Calculated properties

[rVV10] GaScYN₃ (P3m1), -1.5% isotropic strain within the (0001) plane: calculated minimum direct band gap = 1.722 eV
[GW (G0W0 from LDA)] Zn₂BeS₂Se (P3m1), +3% isotropic strain within the (0001) plane: calculated minimum direct band gap = 2.854 eV
[DFT-r2SCAN] AlIn₂SbAs₂ (I4̄m2): calculated minimum direct band gap = 0.453 eV
[HSE06@PBE] LiZnP (F-43m), -1.5% uniaxial strain along [111]: calculated minimum direct band gap = 2.576 eV
[GW (G0W0 from PBE)] B3 AlP, -3% isotropic strain within the (001) plane: calculated minimum direct band gap = 4.253 eV [measured: unstrained AlP (zincblende, F-43m): smallest direct gap 3.62 eV (298 K)]
[GW (G0W0 from PBE)] rock salt SrTe (Fm3̄m), +2.4% isotropic strain within the (110) plane: calculated minimum direct band gap = 3.447 eV [measured: unstrained SrTe (Fm-3m): smallest direct gap 3.6 eV (optical spectroscopy)]
[GLLB-SC] rock-salt RbH (Fm-3m): calculated minimum direct band gap = 6.731 eV [measured: optical gap 4.91 eV (at an unstated temperature, by optical transmission)]
[DFT-r2SCAN] In₃BN₄ (R3̄m): calculated minimum direct band gap = 0.831 eV
[PBE0] Al₃InSb₂As₂ (P4̄m2): calculated minimum direct band gap = 2.260 eV
[r²SCAN+D4] rhombohedral Al4C3 (R-3m), +1% biaxial strain in the (0001) plane: calculated minimum direct band gap = 2.353 eV
[DFT (LDA)] K2PdBr4 (P4/mmm), +3% uniaxial strain along [001]: calculated minimum direct band gap = 0.982 eV [measured: unstrained K2PdBr4 (P4/mmm): optical gap 1.82 eV (single crystal, 8 K, optical absorption)]
[GLLB-SC] RhCuO₂ (R3̄m): calculated minimum direct band gap = 1.355 eV